Calculated properties

beta-Ga2O3 (space group C2/m), +2% uniaxial strain along [010], other dimensions held | HSE | calculated lowest direct band-gap energy E_dir 4.010 eV [observed: unstrained Ga2O3 (β, C2/m): smallest direct gap 4.9 eV (ARPES)]
YLiSTe (space group No. 166) | r2SCAN+D3(BJ) | wavenumber of the lowest-lying optical phonon at the Brillouin zone centre (negative if imaginary) 60.62 1/cm | mean high-frequency relative permittivity 6.173 | n∞ (orientational average) 2.485 | birefringence Δn (ne − no) -0.028
ordered Rb1.5K0.5Po (space group No. 115) | GGA-PBEsol | B0 12 GPa
Ti2NP (space group P63/mmc) | HSE | atomic volume 11.9 A^3/atom
CdY2Ag (space group No. 123), cell parameters taken from MgY2Ag | GGA-PBEsol | average DOS within approximately ±0.2 eV of the Fermi level 0.969 states/eV per atom | average Fermi velocity 2.901 10⁵ m/s
scheelite-type HfSiO4 (space group I41/a) | OFR2 | atomic volume 9.6 A^3/atom [observed: HfSiO4 (I41/amd): volume 10.73 Å³/atom (diffraction)]
HfPtSSe3 (space group No. 156), under 6 GPa pressure | r2SCAN+D3(BJ) | relative change in volume ΔV/V0 -11.25 %
Sn2Ge2STe3 (space group No. 6) | r2SCAN+rVV10 | conduction-band effective mass 0.20 m_0
Nb3W2Al (space group No. 123) | r²SCAN | average DOS within approximately ±0.2 eV of the Fermi level 0.548 states/eV per atom | intraband plasma frequency ωp (isotropic average) 3.706 eV | intraband plasma frequency ωp (E ∥ ab) 3.677 eV | Drude plasma energy ħω_p along the c axis 3.762 eV | direction-averaged ρλ 15.37 10⁻¹⁶ Ω m² | ρ0λ within the basal plane 15.90 10⁻¹⁶ Ω m²
MoPd3Se8 (space group No. 148) | GGA-PBEsol | average DOS within approximately ±0.4 eV of the Fermi level 0.580 states/eV per atom | Voigt–Reuss–Hill shear modulus 39.64 GPa | polycrystalline Young's modulus (Hill) 106.1 GPa | maximum zone-centre vibrational frequency of the computational cell 242.7 1/cm | PdSe2–MoSe2 mixing energy (Pbca endmembers as reference) -60.26 meV per atom | ν_VRH 0.338
ordered Sr0.5Ca0.5O (space group No. 141), -1.5% uniaxial strain parallel to [110] | rigid-ion Morse (force field) | atomic volume 15.2 A^3/atom
Li4HfPtO6 (space group C2) | GGA-PBEsol | formation energy -2.10 eV per atom
FrLiCdTeSe (space group No. 20) | GGA-PBEsol (remark: doubtful: two programs disagree under PBEsol; without LO-TO splitting) | highest optical phonon frequency at Γ 309 1/cm
Mo3S3Se2Te (space group No. 8), under biaxial strain of +1.5% in the (001) plane, other dimensions fixed | r2SCAN+D3(BJ) | mean NN distance 2.472 Å | distance from sulfur to the closest atom in its first coordination shell 2.400 Å | maximum first-shell S–neighbour separation r_max 2.429 Å
SnCdTe2 (space group P3m1) | r2SCAN+rVV10 | atomic volume 36.8 A^3/atom
zinc-blende MgSe (space group No. 216), under biaxial strain of +3% in the (110) plane, other dimensions fixed | HSE | calculated bandgap 3.26 eV [observed: unstrained MgSe (zinc blende, F-43m): band gap 4.05 eV (300 K)]